Computed values

According to DFT (PBE), Ga₃AlP₃As in Cm, no. 8 (+3% biaxial strain in the (001) plane, other dimensions held) has a directionally averaged hole effective mass (harmonic mean) of 0.169 m0, a strain-induced change in total energy of 19.46 meV/atom and a mean in-plane stress (negative in compression) of 4.654 GPa. According to DFT (PBE), Sc₃CoBC₃ in Cm, no. 8 (-0.75% uniaxial strain along [100]) has a N(E) within ~0.2 eV of EF of 0.481 states/eV per atom, a strain-induced change in total energy of 0.640 meV/atom and an axial stress under uniaxial loading (tensile positive) of -1.955 GPa. At the DFT (PBEsol) level, MnFe3 in P-6m2 shows a N(E) within ~0.2 eV of EF of 1.132 states/eV per atom. According to DFT (PBE), Mg5ZnO6 in C2/m (+1% biaxial strain in the (001) plane) has a V/N of 9.8 Å³/atom. Measurements on TiTe2 (P-3m1) find a band gap of 0 eV (metallic, no gap). According to vdW-DF2, 1T-titanium ditelluride has a calculated VBM–CBM gap of 0.00 eV. According to WC, HfTa₃ in Cmmm, no. 65 (-1.5% uniaxial strain along [001]) has a N(E) within ~0.2 eV of EF of 1.475 states/eV per atom. At the DFT (PBEsol) level, BaCaTi₂O₆ in P4/mmm, no. 123 (on the lattice of BaSrTi2O6) (remark: doubtful) shows a directionally averaged hole effective mass (harmonic mean) of 1.152 m0. According to DFT (PBE), ordered CdS₀.₇₅Se₀.₂₅ in Cm, no. 8 (-1.5% biaxial strain in the (001) plane) has a maximum distance from S to its first-shell neighbors of 2.585 Å and a strain along the (001) plane normal of 1.694 %. At the EAM (force field) level, gamma-TiAl in P4/mmm (-1% uniaxial strain along [100]) shows a strain-induced change in total energy of 0.956 meV/atom and an axial stress under uniaxial loading (tensile positive) of -1.859 GPa. Measurements on FePt (P4/mmm) find an ordered moment of 2.8 μB (for Fe, by neutron diffraction, on a bulk sample). At the DFT (PBEsol) level, L10 iron platinum (at 1.5 GPa) shows a N(E) within ~0.2 eV of EF of 0.635 states/eV per atom, a Fermi velocity averaged over the Fermi surface of 5.096 10⁵ m/s, a spin polarization near EF of -33.82 % and a maximum site-projected spin moment of 2.874 μB. According to r2SCAN meta-GGA, ordered Si₀.₅Ge₂.₅N₄ in Pm, no. 6 (+0.75% biaxial strain in the (010) plane) has a maximum distance from Si to its first-shell neighbors of 1.782 Å and a strain along the (010) plane normal of -0.333 %. According to DFT (PBE), PbCu₂ in I4/mmm, no. 139 (on the lattice of MgCu2) has a N(E) within ~0.2 eV of EF of 0.393 states/eV per atom and a Fermi velocity averaged over the Fermi surface of 8.973 10⁵ m/s. According to DFT (PBEsol), ordered Ge₀.₅Si₂.₅N₄ in Pm, no. 6 (+1.5% biaxial strain in the (010) plane) has a V/N of 11.0 Å³/atom. According to Stillinger-Weber (force field), CdHgZnTe3 in Cm has a V/N of 31.9 Å³/atom. At the PBE+D3(BJ) level, SnSeTe in P3m1 (-0.75% uniaxial strain along [1-100]) shows a lattice constant a of 4.094 Å, a cell length c of 5.572 Å, a D_calc of 6.650 g/cm³, a ⟨dNN⟩ of 2.886 Å, a shortest Te–neighbor distance in the first coordination shell of 2.966 Å and a maximum distance from Te to its first-shell neighbors of 3.242 Å. At the r2SCAN meta-GGA level, Y₂AlBN₄ in Cm, no. 8 shows a shortest Y–neighbor distance in the first coordination shell of 2.177 Å and a maximum distance from Y to its first-shell neighbors of 2.811 Å. According to PBE0@PBE, ordered Sn₀.₅Ge₀.₅N in Ima2, no. 46 (+3% biaxial strain in the (010) plane) has a calculated VBM–CBM gap of 2.22 eV. Experiment gives Fe0.5Ni0.5 (alloy, Fm-3m) at ambient pressure a saturation moment per atom of 1.56 μB (single crystal, 300 K, disordered, volume magnetization). According to DFT (PBEsol), tetrataenite (NiFe) (at 10 GPa) has a magnetization M of 1.61 μB/atom. At the DFT (PBEsol) level, ordered Sc₀.₅In₀.₅N in P6̄m2, no. 187 (remark: doubtful: the gap is so narrow that the bands may be inverted) shows an electron effective mass of 0.11 m0. According to r2SCAN meta-GGA, TaNbN2 in Pmma (-0.5% uniaxial strain along [010]) has a V/N of 10.6 Å³/atom. According to PET-MAD-S 1.6 (machine-learned potential), ZnHfP2 in R3m (at 1 GPa) (remark: without LO-TO splitting) has a top zone-centre optical mode of 369 cm⁻¹. According to DFT-LDA, Pb8SSe3Te4 in C2/m (remark: doubtful: it includes the strain energy of another functional's geometry) has an E_f of -0.45 eV per atom. At the SevenNet-l3i5 (machine-learned potential) level, Hf₂N₂S in Immm, no. 71 shows an E_f of -1.76 eV per atom. According to DFT (PBEsol), ordered Hf₀.₂₅Ti₀.₇₅N in Pm3̄m, no. 221 has a lattice constant a of 4.297 Å, a D_calc of 7.916 g/cm³ and a ⟨dNN⟩ of 2.148 Å.